Computed values

Experiment gives KF (Fm-3m) a Poisson's ratio of 0.27 (rock salt, 298 K, Hill average of single-crystal constants, ultrasonic pulse), a longitudinal speed of sound of 4.651 km/s (rock salt, 298 K, Hill average of single-crystal constants, ultrasonic pulse), a transverse speed of sound of 2.59 km/s (at 298 K) and a Debye temperature of 336 K (measured at about half the Debye temperature). When rock-salt potassium fluoride is calculated with DFT (PBE), the Poisson's ratio (Hill average) is 0.259, the longitudinal speed of sound in a polycrystal is 4.604 km/s, the transverse speed of sound in a polycrystal is 2.625 km/s and the elastic Debye temperature is 320.6 K.

In experiments on CdS (P63mc), the longitudinal speed of sound is 4.5 km/s (single crystal, 300 K, piezoelectrically active mode). In experiments on CdS (hexagonal, P63mc), the Poisson's ratio is 0.38 (293 K, polycrystal average from single-crystal data). In experiments on CdS (hexagonal, point group 6mm, P63mc), the transverse speed of sound is 1800 m/s (single crystal, shear mode). In experiments on CdS (wurtzite, P63mc), the Debye temperature is 219 K (0 K). We ran DFT (PBEsol) on zinc-blende cadmium sulfide and found that its Poisson's ratio (Hill average) is 0.370, its longitudinal speed of sound in a polycrystal is 4.185 km/s, its transverse speed of sound in a polycrystal is 1.903 km/s and its elastic Debye temperature is 219.0 K.

Experiment gives KCl (Fm-3m) a Poisson's ratio of 0.274 (300 K, isotropic average from elastic constants), a longitudinal speed of sound of 3.933 km/s (rock salt, 295 K, Hill average from single-crystal elastic constants, ultrasonic pulse), a transverse speed of sound of 2.182 km/s (rock salt, 298 K, Hill average from single-crystal elastic constants, ultrasonic pulse) and a Debye temperature of 227 K (from elastic constants at ordinary temperatures). When rock-salt potassium chloride in Fm-3m, cubic is calculated with DFT (PBE), the Poisson's ratio (Hill average) is 0.265, the longitudinal speed of sound in a polycrystal is 3.913 km/s, the transverse speed of sound in a polycrystal is 2.212 km/s and the elastic Debye temperature is 230.4 K.

We ran DFT (PBEsol) on Na3As-type lithium phosphide (+0.5% (11-20) biaxial strain) and found that its Poisson's ratio (Hill average) is 0.161, its longitudinal speed of sound in a polycrystal is 7.604 km/s, its transverse speed of sound in a polycrystal is 4.833 km/s and its elastic Debye temperature is 649.2 K.

We ran DFT (PBEsol) on A15 trimolybdenum silicide and found that its Poisson's ratio (Hill average) is 0.279 and its longitudinal speed of sound in a polycrystal is 7.065 km/s.

We ran DFT (PBEsol) on rock-salt BaSe in Fm-3m (at 1 GPa) and found that its Poisson's ratio (Hill average) is 0.272, its longitudinal speed of sound in a polycrystal is 3.838 km/s, its transverse speed of sound in a polycrystal is 2.148 km/s and its elastic Debye temperature is 218.8 K.

When unstrained GaP (F-43m) is measured, the Poisson's ratio is 0.244 (isotropic average of measured elastic constants), the longitudinal speed of sound is 6.32 km/s (298 K) and the transverse speed of sound is 3.75 km/s. When unstrained GaP (cubic, F-43m) is measured, the Debye temperature is 445 K (300 K). When zinc-blende GaP in F-43m (-1.6% biaxial strain in the (001) plane) is calculated with DFT (PBEsol), the Poisson's ratio (Hill average) is 0.257, the longitudinal speed of sound in a polycrystal is 6.215 km/s, the transverse speed of sound in a polycrystal is 3.553 km/s and the elastic Debye temperature is 435.0 K.

When LiF (Fm-3m) is measured, the Poisson's ratio is 0.23 (polycrystal, 298 K), the longitudinal speed of sound is 7.154 km/s (rock salt, 298 K, adiabatic, Hill average from single-crystal constants, ultrasonic pulse), the transverse speed of sound is 4.308 km/s (rock salt, 298 K, adiabatic, Hill average from single-crystal constants, ultrasonic pulse) and the Debye temperature is 732 K (calorimetric, low-temperature specific heat). We ran DFT (PBE) on LiF in Fm-3m and found that its Poisson's ratio (Hill average) is 0.216, its longitudinal speed of sound in a polycrystal is 7.190 km/s, its transverse speed of sound in a polycrystal is 4.327 km/s and its elastic Debye temperature is 702.3 K.